Simulation summary

DFT (PBE) predicts that Ru2Cu in P4/mmm (on the lattice of Al2Cu) has a magnetic moment of 0.00 Bohr magnetons per atom.
r2SCAN meta-GGA gives La₂ScAlO₆ in C2/m an effective mass of electrons of 0.90 m0.
r2SCAN meta-GGA predicts that Ba₃HfTi₂O₉ in Amm2 (uniaxially strained by +1.2% along [001]) has a cell parameter a of 12.00 angstrom, a length of lattice vector b of 5.798 angstrom, a unit cell dimension c of 5.900 angstrom, a crystallographic density Dx of 6.715 g/cm3, an average distance from each atom to its closest neighbor of 2.107 angstrom and a shortest center-to-vertex distance in the Ti coordination polyhedron of 1.851 angstrom.
HSE06 hybrid DFT predicts that GaScO3 in P3m1 (on the lattice of AlScO3) has a theoretical energy band gap of 3.71 eV.
DFT (PBE) gives PtNiGeSi in P4mm (+4.5% (010) biaxial strain) a unit cell dimension c of 5.225 angstrom, a crystallographic density Dx of 10.15 g/cm3, an average distance from each atom to its closest neighbor of 2.502 angstrom, a shortest center-to-vertex distance in the Ge coordination polyhedron of 2.485 angstrom, a first-shell Ge bond distance (max.) of 2.634 angstrom and a strain component in the direction normal to (010) of -6.409 %.
vdW-DF-cx+U gives CoTi₂P₂Cl₂ in Cm a density of states within about 0.2 eV of the Fermi energy of 0.717 states/eV per atom.
PET-OMAD-S (machine-learned potential) predicts that TiS in P6̄m2 (uniaxially strained by -1% along [0001]) (remark: without LO-TO splitting) has an ω_max(Γ) of 396 cm^-1.
r2SCAN+rVV10 gives MoVP₂I₂ in P6̄m2 an enthalpy of formation of -0.10 eV atom⁻¹.
PET-OMat-S (machine-learned potential) predicts that B₂NP in R3m has a B0 of 216 GPa.
r2SCAN+D3(BJ) predicts that Hf₃SSe₅ in R3 (ε_biax = +1% in the (0001) plane, all other strains zero) has an effective mass of electrons of 0.55 m0.
DFT (PBEsol) gives Sr2HfRuO6 in C2/m (+0.5% biaxial strain in the (100) plane) a density of states within about 0.2 eV of the Fermi energy of 0.270 states/eV per atom, a spin polarization near the Fermi level of -93.48 %, a maximum spin magnetic moment on a single atom of 1.382 μB, a ΔE vs. the undeformed cell of 0.705 meV/atom and an average in-plane normal stress (+ tensile, − compressive) of 2.074 GPa.
PBE+U gives Cu₂S in Pn3̄m a Hill shear modulus of 3.32 GPa, a VRH-averaged elastic modulus E of 9.78 GPa, an elastic stiffness coefficient c11 of 56.95 GPa, an elastic stiffness coefficient c12 of 53.85 GPa and an elastic stiffness coefficient c44 of 5.51 GPa.
DFT-LDA predicts that rock salt InN has a B0 of 194 GPa. When it is measured, the bulk modulus is 170 GPa.
MACE-MPA-0 (machine-learned potential) predicts that TaNbSe₅ in Imma (remark: without LO-TO splitting) has an ω_max(Γ) of 243 cm^-1.
DFT (PBE) predicts that rock salt TaC has an atomic volume of 11.2 Å³/atom. As measured, it has a volume of 11.04 Å³/atom (diffraction).
DFT (PBEsol) predicts that ordered Hf₀.₅Ti₀.₅O₂ in I4̄m2 (+1.2% (001) biaxial strain) has a cell parameter a of 3.925 angstrom, a unit cell dimension c of 9.869 angstrom, a crystallographic density Dx of 6.344 g/cm3, an average distance from each atom to its closest neighbor of 1.982 angstrom, a shortest center-to-vertex distance in the Hf coordination polyhedron of 2.027 angstrom and a first-shell Hf bond distance (max.) of 2.119 angstrom. In the lab, unstrained Hf0.5Ti0.5O2 (Pbcn) shows a density of 7.21 g/cm³.
DFT (PBEsol) gives SrFePb₂S₆ in I4̄2m (remark: doubtful) a density of states within about 0.2 eV of the Fermi energy of 0.569 states/eV per atom, a spin polarization near the Fermi level of -71.14 % and a maximum spin magnetic moment on a single atom of 3.085 μB.
DFT-LDA gives SiO₂ in C2/c a theoretical direct band gap of 7.317 eV. When SiO2 (P42/mnm) is measured, the optical gap is 8.75 eV (single crystal, 290 K, optical absorption threshold).
DFT-LDA gives rock-salt SnTe in Fm-3m a Hill shear modulus of 32.89 GPa, a VRH-averaged elastic modulus E of 81.26 GPa, an elastic stiffness coefficient c11 of 148.4 GPa, an elastic stiffness coefficient c12 of 2.50 GPa, an elastic stiffness coefficient c44 of 18.02 GPa and a ν (Hill average) of 0.235. Experiment gives it a shear modulus of 19.7 GPa (ultrasonic pulse echo), a Young's modulus of 51.2 GPa (ultrasonic pulse echo), a C11 of 112.5 GPa (298 K), a C12 of 7.5 GPa (298 K), a C44 of 11.72 GPa (298 K) and a Poisson's ratio of 0.267 (isotropic average of measured elastic constants).
rev-vdW-DF2 predicts that AgBiNCl in R3m (P = 1 GPa) has a (V − V0)/V0 of -1.416 %.
PW91 gives zinc blende GaP in F4̄3m (remark: without LO-TO splitting) an ω_max(Γ) of 344 cm^-1. As measured, GaP (F-43m) has a highest zone-centre phonon of 367 cm⁻¹ (zinc blende, Raman spectroscopy).
DFT (PBE) predicts that ordered GaP₀.₂As₀.₈ in I4̄ (-0.75% (001) biaxial strain) has an atomic volume of 22.9 Å³/atom.
SCAN gives Ge₂Si₅C₅ in P3m1 (P = 1 GPa) a density of states within about 0.4 eV of the Fermi energy of 0.201 states/eV per atom.
WC predicts that ordered Hf₁.₅Ti₁.₅C₂ in P3m1 has an enthalpy of formation of -0.79 eV atom⁻¹.
PBE+D3(BJ) gives MgI₂ in R3̄m (+1.5% (0001) biaxial strain) an atomic volume of 34.4 Å³/atom. Experimentally, unstrained MgI2 (P-3m1) has a volume of 34.18 Å³/atom (150 K, diffraction).
DFT (PBEsol) gives Ag3Ni3Sn2 in Pm an enthalpy of formation of -0.01 eV atom⁻¹.
DFT-LDA predicts that RuCu₃Al₈ in C222 (-1% (010) biaxial strain) has a cell parameter a of 4.827 angstrom, a length of lattice vector b of 8.466 angstrom, a unit cell dimension c of 8.394 angstrom, a crystallographic density Dx of 4.915 g/cm3, an average distance from each atom to its closest neighbor of 2.490 angstrom and a shortest center-to-vertex distance in the Ru coordination polyhedron of 2.413 angstrom.
DFT (PBE) gives Zn₂HgS₃ in P3m1 a harmonic mean of the directional hole effective masses of 0.329 m0.
DFT (PBEsol) gives WNi in R3̄m an enthalpy of formation of 0.23 eV atom⁻¹.
SevenNet-l3i5 (machine-learned potential) gives Cd₂Zn₂S₃Se in Cm an enthalpy of formation of -0.69 eV atom⁻¹.
rVV10 gives LaCuS₂ in P2₁/c (P = 16 GPa) a theoretical direct band gap of 0.972 eV.
HSE06 hybrid DFT gives a two-dimensional crystal of MoSeTe (remark: doubtful) an electron affinity (EA) of 3.22 eV.